Cs2Cu2TiSe4 (P42/mcm): calculated and measured properties

Volume. Calculations give 28.35 Å³/atom with PBE, 28.32 Å³/atom with CHGNet 0.3.0 (machine-learned potential), 26.41 Å³/atom with PBEsol, 27.48 Å³/atom with PET-MAD-S 1.6 (machine-learned potential), 26.74 Å³/atom with HSEsol, 26.85 Å³/atom with r2SCAN+rVV10 and 27.63 Å³/atom with r2SCAN. Measurements give 27.08 Å³/atom (153 K, diffraction).

Lattice constant a. Calculations give 5.781 Å with PBEsol. Measurements give 5.852 Å (153 K, X-ray diffraction).

Lattice constant c. Calculations give 14.21 Å with PBEsol. Experiment gives 14.234 Å (153 K, X-ray diffraction).